[DFT (r2SCAN)] ScAg2Zn in Fm-3m: atomic volume = 17.4 A^3/atom
[PET-MAD-S 1.6 (machine-learned potential)] SrLiSeF in P4/nmm: atomic volume = 19.2 A^3/atom
[MACE-MPA-0 (machine-learned potential)] YScZr6Cu4 intermetallic in Pmm2: atomic volume = 20.2 A^3/atom
[hybrid DFT (HSE06)] Ti4NbMoNi2 intermetallic in P4/mmm: atomic volume = 14.9 A^3/atom
[DFT (PBEsol)] Cs2HfO3 in Cmcm: atomic volume = 20.9 A^3/atom
[rSCAN] SiGe4C3 in I-42m: atomic volume = 14.1 A^3/atom
[DFT (r2SCAN)] Lu4ZrSn3O14 (lutetium zirconium tin oxide) in R-3m: atomic volume = 12.6 A^3/atom
[PET-OMAD-S (machine-learned potential)] Cu6TiWSe8 (copper titanium tungsten selenide) in F-43m: atomic volume = 21.1 A^3/atom
[DFT (PBEsol)] Sc3VRu4 intermetallic in R-3m, under biaxial strain of +0.75% in the (0001) plane: atomic volume = 15.2 A^3/atom
[PET-MAD-S 1.6 (machine-learned potential)] α-Ta2C: atomic volume = 13.8 A^3/atom; vs measured: volume = 13.77 Å³/atom (293 K, diffraction)
[DFT (r2SCAN)] HfS (hafnium sulfide) in P63/mmc: atomic volume = 17.0 A^3/atom
[MACE-MPA-0+D3(BJ) (machine-learned potential)] Si4H11NO2Te in Pmn21 (remark: doubtful: it relaxed to a cell whose proportions differ from the given one's by over 8%): atomic volume = 14.5 A^3/atom
[rMS-RPBEl] WSn4C5 (tungsten tin carbide) in P3m1: atomic volume = 15.6 A^3/atom
[DFT (r2SCAN)] Pd2AuTe6 in P-31c: atomic volume = 25.3 A^3/atom
[DFT (PBEsol)] thortveitite-type In2Si2O7, -0.8% axial strain in the [001] direction: atomic volume = 12.0 A^3/atom; vs measured: unstrained In2Si2O7 (C2/m): volume = 11.89 Å³/atom (300 K, diffraction)
[rev-vdW-DF2] V3Te2Se4 in Cm, -1% axial strain in the [010] direction: atomic volume = 21.1 A^3/atom
[DFT (r2SCAN)] PbCd4Se5 (lead cadmium selenide) in I-4: atomic volume = 30.9 A^3/atom
[PET-OMat-S+D3(BJ) (machine-learned potential)] KTlCdZrS4 in I222: atomic volume = 24.8 A^3/atom
[DFT (PBEsol)] Mn3Cu in Pmmn (remark: doubtful): atomic volume = 10.7 A^3/atom
[DFT (r2SCAN)] V2O5 in Pmma: atomic volume = 11.3 A^3/atom; vs measured: V2O5 (Pmmn): volume = 12.65 Å³/atom (diffraction)
[DFT (LDA)] NaGaTe2 (sodium gallium telluride) in R-3m: atomic volume = 25.9 A^3/atom
[PET-OMat-S (machine-learned potential)] Fe6AlSi (iron aluminum silicide) in R-3m: atomic volume = 11.3 A^3/atom
[hybrid DFT (HSE06)] Y4SnSbS2 in P2/m, -1.6% biaxial strain in the (010) plane: atomic volume = 24.9 A^3/atom
[DFT (PBEsol)] Ti4NiAl5 intermetallic in P4/mmm: atomic volume = 15.0 A^3/atom
[DFT (LDA)] hexagonal Li3Sb, under biaxial strain of +2.4% in the (0001) plane: atomic volume = 19.2 A^3/atom; vs measured: unstrained Li3Sb (P63/mmc): volume = 19.88 Å³/atom (diffraction)
[MACE-MPA-0 (machine-learned potential)] Lu2VNiO6 in R-3: atomic volume = 11.6 A^3/atom
[DFT (PBEsol)] LiVPtCd intermetallic in F-43m: atomic volume = 14.7 A^3/atom
[PET-OMat-S (machine-learned potential)] CsLaCdTe3 (cesium lanthanum cadmium telluride) in Cmcm, +1.5% axial strain in the [100] direction: atomic volume = 42.3 A^3/atom; vs measured: unstrained CsLaCdTe3 (Cmcm): volume = 39.28 Å³/atom (293 K, diffraction)
[rVV10] XeCl2 in I4/mmm: atomic volume = 39.5 A^3/atom
[r2SCAN+D3(BJ)] C14H16Cl2N2O6 in P-1, 4 GPa: atomic volume = 8.0 A^3/atom; vs measured: C14H16Cl2N2O6 (P-1) at ambient pressure: volume = 9.91 Å³/atom (180 K, diffraction)
[DFT (PBEsol)] Ti8Co4SnSb3 (titanium cobalt tin antimonide) in Cm: atomic volume = 16.6 A^3/atom
[hybrid DFT (HSE06)] Mg3NbAu4 intermetallic in P4/mmm: atomic volume = 17.5 A^3/atom